Simulation summary

* ordered Ba0.75Sr0.25HfO3 [Amm2], +3.6% (001) biaxial strain, out-of-plane dimension fixed: HSE12 calculated minimum direct energy gap 5.514 eV
* Ga3In3Sb2P4 [Cm], under biaxial strain of +1.6% in the (001) plane: B3PW91 calculated minimum direct energy gap 0.987 eV
* TiSi4C5 [I-4m2]: GFN1-xTB (tight binding) single-crystal elastic constant C13 135.0 GPa, single-crystal elastic constant C33 269.5 GPa, single-crystal elastic constant C44 93.34 GPa, Poisson's ratio (Hill) 0.289, v_L (polycrystal) 9.818 km/s, polycrystalline transverse sound velocity 5.349 km/s
* AgCa2Ba [P4/mmm]: HSE06 Debye temperature from elastic wave velocities 156.6 K
* Cu3AgCo [R3m]: PBEsol electronic density of states near the Fermi level (within about 0.2 eV) 0.583 states/eV per atom, degree of spin polarisation around E_F -48.14 %, G_VRH 60.43 GPa, Young's modulus (Voigt–Reuss–Hill average) 161.4 GPa, single-crystal elastic constant C11 278.8 GPa, single-crystal elastic constant C12 127.2 GPa
* ordered HfSnTe2.5S1.5 [P1]: HSE06+D3(BJ) (remark: doubtful: it includes the strain energy of another functional's geometry) HfSnS4–HfSnTe4 mixing energy (C2/m endmembers as reference) 14.03 meV/atom
* MgAuCsTe2 [Cmme]: r2SCAN (remark: doubtful) hole effective mass (harmonic mean over directions) 0.684 m0
* CaAg4P2 [Cmmm], -0.8% biaxial strain in the (001) plane: HSE06 cell volume per atom 18.4 Å^3/atom
* LaRa2SbO6 [R-3]: r2SCAN (remark: doubtful: the cell may not be fully relaxed) static k value 22.8
* Ru3CaB2 [P6/mmm], keeping the CaCo3B2 lattice: r2SCAN nearest-neighbor distance averaged over all atoms 2.144 Å, Ru-site bond length averaged over the 4 nearest neighbours 2.025 Å
* Hf3SiC [Pm-3m]: OFR2 cell volume per atom 16.8 Å^3/atom
* Ti4C2GeZn [P-6m2]: PBEsol cell volume per atom 13.2 Å^3/atom
* GeSi2 [P-3m1], under 0.5 GPa pressure: HSE06 calculated minimum direct energy gap 1.959 eV
* B3 aluminum monophosphide: r2SCAN unit cell dimension a 5.472 Å, crystallographic density D_x 2.349 g/cm^3, nearest-neighbor distance averaged over all atoms 2.370 Å, shortest P–neighbor distance in the first coordination shell 2.370 Å, maximum distance from P to its first-shell neighbors 2.370 Å [observed: a = 5.464 Å, density 2.42 g/cm³]
* Hg3STeSe [P21]: PET-MAD-S 1.6 (machine-learned potential) heat of formation -0.22 eV per atom
* Cu3YGe [P4mm]: PET-MAD-S 1.6 (machine-learned potential) B_0 105 GPa
* TaInF6 [R-3m]: r2SCAN lowest optical phonon frequency at Γ (imaginary shown as negative) -45.74 1/cm, mean high-frequency relative permittivity 2.626, orientationally averaged refractive index in the long-wavelength limit 1.620, birefringence (n_e − n_o) 0.031
* Al3RuCo2 [P4/mmm]: r2SCAN lowest optical phonon frequency at Γ (imaginary shown as negative) 150.3 1/cm
* LiSc2O3H [Immm]: r2SCAN (remark: without LO-TO splitting) highest Γ-point phonon frequency 1924 1/cm
* Ti2ScN3 [P-3m1]: r2SCAN electronic density of states near the Fermi level (within about 0.2 eV) 0.320 states/eV per atom, Drude plasma energy ħω_p averaged over directions 5.098 eV, basal-plane Drude plasma energy ħω_p 5.627 eV, unscreened plasma frequency along c 3.828 eV, orientationally averaged ρλ figure of merit 11.51 10⁻¹⁶ Ω m², ab-plane ρ × λ 9.509 10⁻¹⁶ Ω m²
* trigonal AgC2N3 [P3121], +2% uniaxial strain along [1-100]: PBEsol (remark: doubtful: two programs disagree under PBEsol) cell volume per atom 14.7 Å^3/atom [observed: unstrained AgC2N3 (Pnma): volume 14.53 Å³/atom (diffraction)]
* ordered MgSn0.5Si0.5P2 [I-4]: HSE06 calculated E_g 2.33 eV
* CsLiZnO2 [I-4m2]: PBEsol cell volume per atom 14.8 Å^3/atom
* Cd2Sn2As2BiSb [C2], under 2 GPa pressure: r2SCAN maximum distance from Sn to its first-shell neighbors 2.851 Å, volume change -4.108 %
* InTi2ScC [P4/mmm]: PBEsol heat of formation -0.64 eV per atom
* Ru3Ni2 [Cmmm]: PBEsol crystallographic density D_x 11.40 g/cm^3, nearest-neighbor distance averaged over all atoms 2.439 Å, unit cell dimension a 3.887 Å, b-axis lattice constant 12.19 Å, unit-cell edge length c 2.587 Å, Ru-site bond length averaged over the 14 nearest neighbours 2.723 Å
* ordered ZnS0.4Se0.2Te0.4 [R3m]: Stillinger-Weber (force field) G_VRH 35.39 GPa, Young's modulus (Voigt–Reuss–Hill average) 94.49 GPa, single-crystal elastic constant C11 169.2 GPa, single-crystal elastic constant C12 84.65 GPa, single-crystal elastic constant C13 61.44 GPa, single-crystal elastic constant C33 123.9 GPa
* MgBaSbF [P4/nmm]: r2SCAN static k value 14.2
* beta-titanium(III) bromide [P63/mcm], under 3 GPa pressure: rVV10 cell volume per atom 25.0 Å^3/atom [observed: TiBr3 (R-3) at ambient pressure: volume 28.21 Å³/atom (diffraction)]
* zinc germanium dinitride [R-3m], under biaxial strain of +1% in the (10-10) plane: SevenNet-l3i5 (machine-learned potential) cell volume per atom 10.2 Å^3/atom [observed: unstrained ZnGeN2 (Pna21): volume 11.40 Å³/atom (diffraction)]
* Cu2CdVS2Se2 [Fmm2]: PBEsol+DMFT max. long-lived d moment (PM state) 1.266 μ_B, maximum equal-time d-shell moment 2.091 μ_B, mass enhancement m*/m 2.260
* SnZnCu2S3Se [P1], +2% uniaxial deformation along [010], cell otherwise fixed: r2SCAN calculated minimum direct energy gap 0.312 eV